DFT results

Compound & Symmetry & System & Functional & Remark & Result & experiment \\
\hline
Ge2AsTe6 & C2/c, monoclinic & - & G₀W₀@r2SCAN & - & lifetime of electrons at 2 eV by G0W0 9.2 fs; inelastic mean free path of electrons at 2 eV by G0W0 3.0 nm; inelastic mean free path of electrons at 5 eV by G0W0 0.9 nm; lifetime of holes at 2 eV by G0W0 4.7 fs; inelastic mean free path of holes at 2 eV by G0W0 1.8 nm & - \\
ordered inverse spinel manganese orthotitanate & - & - & r2SCAN with the gap of HSE06, with independent particles & - & film's extinction coefficient k at 248 nm 0.72; film's refractive index n at 248 nm 2.25 & - \\
VCa2N3 & C2/c, monoclinic & - & HSE06 & - & lattice thermal conductivity in its best direction at 300 K by the Boltzmann equation in HSE06 3.33 W/(m K) & - \\
BiGa2AlB4O12 & C2, monoclinic & - & r2SCAN & - & volume 10 Å³/atom & - \\
L12 Ni3Ge & - & spin-orbit: if heavy & r2SCAN & - & resistivity at 300 K of a square wire 8 nm wide in r2SCAN, with any correction for spin-orbit coupling 66.5 μΩ cm & - \\
Al4LuLa & R-3m, rhombohedral & - & r2SCAN+rVV10 & - & volume 20 Å³/atom & - \\
delta-tungsten mononitride & P-6m2, hexagonal & - & r2SCAN & - & bulk modulus 402 GPa & bulk modulus = 342 GPa (powder, hydrostatic volume compression) \\
perovskite VScO3 & - & - & r2SCAN & - & bulk modulus 202 GPa & - \\
CoFe4V & P3m1, trigonal & (10-12) facet & r2SCAN & - & surface energy 2.8 J/m2 & - \\
AgLaSi2 & Cmcm, orthorhombic & - & r2SCAN & - & net moment 0.0 μB/atom & - \\
BYF (BaY2F8) & C2/m, monoclinic & - & r2SCAN & - & density 5.03 g/cm³; energy above competing phases -7 meV/atom; cohesive energy 5.98 eV/atom & density = 4.97 g/cm³ (monoclinic, single crystal) \\
Ti5Sr3O12 & Ia-3d, cubic & - & r2SCAN+U & - & shear modulus 58 GPa; Young's modulus 151 GPa & - \\
MgHgSi2P4 & I-4 & - & G₀W₀@r2SCAN (with r2SCAN's spin-orbit coupling added) & - & calculated least direct gap by G0W0 with spin-orbit coupling 2.33 eV; calculated excess of the least direct gap over the band gap by G0W0 with spin-orbit coupling 0.02 eV & - \\
RhBiS & P213, cubic & - & HSE06 & - & calculated band gap 0.9 eV & - \\
Y2FeGaO6 & P21/c & gap: HSE06, wavelength: 256, period: 103, width: 31, height: 155 & r2SCAN+U with the gap of HSE06, with independent particles & - & film's refractive index n at 256 nm 2.46; film's extinction coefficient k at 256 nm 0.47 & - \\
Nb3Li3TeO12 & P1, triclinic & - & r2SCAN & - & static permittivity 33 & - \\
gadolinium tantalate (GdTaO4) & P2/c, monoclinic & - & HSE06 & - & free path beyond which half of the heat is carried at 300 K by the Boltzmann equation in HSE06 25.7 nm; share of the heat-carrying phonons' scattering that is by four-phonon collisions at 300 K by the Boltzmann equation in HSE06 4.7 % & - \\
Nb2BaNaO6 & P4/mmm, tetragonal & - & anisotropic Eliashberg theory in r2SCAN & - & superconducting temperature by anisotropic Eliashberg theory in r2SCAN, with any correction for spin-orbit coupling 0.0 K & - \\
SnAl4Sb2Te & I-42m, tetragonal & - & r2SCAN+rVV10 & - & net moment 0.0 μB/atom & - \\
half-Heusler PtHoSb & - & (100) facet & r2SCAN+rVV10 & may be polar & surface energy 1.6 J/m2 & - \\
Al10MgO16 & R3m, rhombohedral & temperature: 300, grain: 20, mass of: Al, mass: 69.7 & Boltzmann equation in r2SCAN, with Al's mass set to 69.7 & - & mean lattice thermal conductivity in grains of 20 nm at 300 K by the Boltzmann equation in r2SCAN, with one element's mass changed 4.26 W/(m K) & - \\
W5Ta6Ti & Immm, orthorhombic & - & r2SCAN & - & volume 17 Å³/atom & - \\
GaY3O6 & Cmc21, orthorhombic & - & r2SCAN, of the electrons alone, at long wavelengths & - & birefringence 0.039; refractive index 1.960 & - \\
La4ON2 & R-3m & - & r2SCAN & - & volume 21 Å³/atom & - \\
orthorhombic LGSe & - & - & strained cells' stresses (r2SCAN+rVV10) & - & longitudinal modulus, as AMSET was given it 66 GPa & - \\
CZTS (Cu2ZnSnS4) & I-42m, tetragonal & - & HSE06 & - & complexity factor of the electrons in HSE06 0.9; electron mass in HSE06, in the lightest direction 0.19 mₑ; electron mass in HSE06, in the heaviest direction 0.19 mₑ; least vertical distance from the electrons' band to the next, near its edge, in HSE06 1.65 eV; assured complexity factor of the electrons in HSE06 0.9; assured density-of-states mass of the electrons in HSE06 0.18 mₑ & - \\
PdLa2BaO5 & P4/mbm, tetragonal & - & BSE on r2SCAN & - & linear dichroism of the O K edge 1.03 Mb; depth of the O K edge's first peak under the conduction band by the Bethe-Salpeter equation 1.8 eV & - \\
GaFeMgO4 & Imma, orthorhombic & temperature: 300 & Boltzmann equation in the hybrid HSE06 & without scattering by spins & mean lattice thermal conductivity at 300 K by the Boltzmann equation in HSE06 19.60 W/(m K); lattice thermal conductivity in its worst direction at 300 K by the Boltzmann equation in HSE06 19.36 W/(m K); ratio of the best direction's lattice thermal conductivity to the worst's at 300 K by the Boltzmann equation in HSE06 1.03 & - \\
Be2Zr3B4 & C2/m, monoclinic & - & r2SCAN & - & density 5.52 g/cm³; energy above competing phases 12 meV/atom; cohesive energy 6.28 eV/atom; states at Fermi level 0.29 per eV per atom & - \\
CuNbO3 & C2/m & - & r2SCAN & - & calculated least direct gap 1.27 eV; calculated band gap with spin-orbit coupling 1.22 eV & smallest direct gap = 2.09 eV (powder, diffuse reflectance), band gap = 2.0 eV (approximate value) \\
tetragonal calcium titanate & - & - & HSE06 & - & calculated least direct gap 3.86 eV; density 4.06 g/cm³; energy above competing phases 16 meV/atom & CaTiO3 (orthorhombic perovskite, Pnma): smallest direct gap = 3.5 eV (Gamma-Gamma, approximate); CaTiO3 (perovskite, Pnma): density = 4.03 g/cm³ (293 K) \\
Zn3Mg2Sr & Cmmm, orthorhombic & spin-orbit: if heavy & linear response in r2SCAN & - & electron-phonon coupling λ 0.33 & - \\